DFT results

GFN1-xTB (tight binding) run on ordered Ge0.5Si2.5N4 (I-4), -0.8% (001) biaxial strain finished: V/N = 10.6 Å^3/atom
PET-OMat-S (machine-learned potential) run on Ni4Pt2Fe (R-3m), -0.8% (0001) biaxial strain finished: V/N = 12.3 Å^3/atom
LDA run on Sn2Ge5S7 (C2/m) finished: V/N = 20.1 Å^3/atom
r2SCAN run on Sn2Pd2Eu (P4/nmm) finished: maximum local spin moment = 6.474 μB
PBE run on ordered AgIn0.5Ga0.5Te2 (Ama2), -2% (001) biaxial strain finished: lattice parameter a = 8.962 Å, cell length b = 8.935 Å, c = 13.26 Å, density = 5.696 g/cm3, average nearest-neighbor distance = 2.719 Å, min. Te–1NN distance = 2.683 Å
r2SCAN+D3(BJ) run on Bi2S3 (R-3m) finished: lattice parameter a = 4.014 Å, c = 28.04 Å, density = 6.546 g/cm3, average nearest-neighbor distance = 2.773 Å, min. Bi–1NN distance = 2.723 Å, d_max from Bi to its first coordination shell = 2.973 Å [experimental value: Bi2S3 (bismuthinite, stibnite type, Pnma): density = 6.8081 g/cm³ (299 K, X-ray diffraction)]
PBE+D3 run on InLiCs2Br6 (Fm-3m) finished: computed Eg = 1.41 eV
PBEsol run on WHfN2 (P4/mmm) finished: density of states N(E) averaged over approximately EF ± 0.2 eV = 0.501 states/eV per atom, Fermi velocity averaged over the Fermi surface = 6.199 10⁵ m/s
PBE run on Sn4CuAu3 (C2/m) finished: computed Eg = 0.00 eV
PBEsol run on Hf3S5Te, sheet, +6% biaxial strain in its plane finished: computed minimum direct band gap = 1.660 eV
r2SCAN run on rock-salt ScN (Fm-3m) finished: V/N = 11.5 Å^3/atom [experimental value: volume = 11.46 Å³/atom (diffraction)]
PBE run on MgLi (P-6m2) finished: density of states N(E) averaged over approximately EF ± 0.2 eV = 0.477 states/eV per atom, Fermi velocity averaged over the Fermi surface = 8.406 10⁵ m/s
PBEsol run on NiPtSi2 (P4mm), uniaxially strained by +2% along [100] finished: density of states N(E) averaged over approximately EF ± 0.2 eV = 0.270 states/eV per atom, Fermi velocity averaged over the Fermi surface = 5.581 10⁵ m/s, E_strained − E_unstrained = 1.022 meV atom⁻¹, stress along the uniaxial loading direction (positive for tension) = 1.291 GPa
PBE run on Pt3Pd (Pmmm) finished: computed Eg = 0.00 eV
PET-OMat-S (machine-learned potential) run on GeSi3C3Sn (Pm) finished: bulk modulus = 132 GPa
rev-vdW-DF2 run on BiAs2SbSe3Te3, ultrathin sheet (remark: doubtful) finished: E_vac − E_VBM = 5.42 eV